compound & space group & system & method & remark & highest zone-center phonon [cm⁻¹] & observed \\
\hline
HfIn2Ga & I-4m2 & - & DFT (PBEsol) & without LO-TO splitting & 175 & - \\
WP2 & C2/m & +3% biaxial strain in the (100) plane, other dimensions held & DFT (PBEsol) & without LO-TO splitting & 453 & unstrained WP2 (C2/m): highest zone-centre phonon 508 cm⁻¹ (single crystal, Raman scattering) \\
Cs4SiGeS6 & Cm & at 8 GPa & DFT (PBEsol) & without LO-TO splitting & 605 & - \\
hcp Co & - & sheared by +4.5% between the [1-100] and [0001] axes & hybrid DFT (HSE06) & doubtful: it relaxed to a cell whose proportions differ from the given one's by over 8%; without LO-TO splitting & 251 & - \\